HSE06@PBE predicts that gallium sesquisulfide (Ga2S3) in R-3c has a calculated smallest direct gap of 1.314 eV. In the lab, Ga2S3 (Cc) shows a band gap of 3.2 eV.

HSE06@PBE predicts that ordered Ga0.5Al0.5N(11-20) surface in P3m1 (thickness t = 9.5 Å) has a calculated smallest direct gap of 3.477 eV.

HSE06@PBE predicts that a two-dimensional (2D) nanosheet of ordered GeSe0.5Te0.5 in P21/m (1-layer-thick film) has a calculated smallest direct gap of 0.966 eV.

PBE+D3 gives ordered ZnS0.6Se0.4(11-20) surface in R3m (thickness t = 7.7 Å) a calculated smallest direct gap of 2.807 eV.

HSE06@PBE gives ordered Ge0.25Si0.75(100) surface in C2/m (hydrogen-terminated film, 12.7 Å thick) a calculated smallest direct gap of 1.613 eV.

PBEsol+D3 predicts that ordered Cd0.25Zn0.75O(11-20) surface in P3m1 (thickness t = 6.7 Å) has a calculated smallest direct gap of 1.236 eV. As measured, Cd0.25Zn0.75O (alloy, P63mc) has a band gap of 2.46 eV (film, near-band-edge luminescence).

HSE gives SiP2 in Pbam a calculated smallest direct gap of 1.280 eV. As measured, SiP2 (Pbam) has an optical gap of 1.89 eV (300 K, optical absorption).

HSE gives diamond-cubic germanium(311) surface (hydrogen-terminated film, 8.7 Å thick) a calculated smallest direct gap of 2.105 eV.

HSE06@PBE gives 4H-SiC in P63mc a calculated smallest direct gap of 4.405 eV. As measured, SiC (cubic, F-43m) has a smallest direct gap of 6.0 eV (300 K).

HSE06@PBE gives a two-dimensional (2D) nanosheet of alpha-tin(II) selenide in Pnma (1-layer-thick film) (remark: doubtful: differences from other cells or methods may come from unequal k-meshes, smearings or other settings) a calculated smallest direct gap of 1.318 eV. Measurements on bulk SnSe (orthorhombic (GeS-type, Pnma)) find a smallest direct gap of 1.07 eV (single crystal, 20 K, photoreflectance).

HSE predicts that a two-dimensional (2D) nanosheet of GeSb2Se2Te2 in R3m (1-layer-thick film) has a calculated smallest direct gap of 0.500 eV.

HSE06@PBE predicts that ordered Hg0.5Zn0.5S0.5Se0.5(11-20) surface in R3m (thickness t = 4.1 Å) has a calculated smallest direct gap of 2.660 eV.

PBE0@PBE gives ordered Ga0.5Al0.5As(100) surface in C2 (thickness t = 20.3 Å) a calculated smallest direct gap of 2.263 eV.

rSCAN predicts that In2AlPAs2 in Cm has a calculated smallest direct gap of 0.885 eV.

GGA-PBEsol gives ordered Mg0.25Zn0.75O(11-20) surface in P3m1 (thickness t = 4.9 Å) a calculated smallest direct gap of 1.880 eV. In the lab, Mg0.25Zn0.75O (alloy, P63mc) shows a band gap of 3.83 eV (film, optical absorption).

HSEsol gives HfSnO4(010) surface in Pnc2 (thickness t = 9.8 Å) a calculated smallest direct gap of 3.948 eV.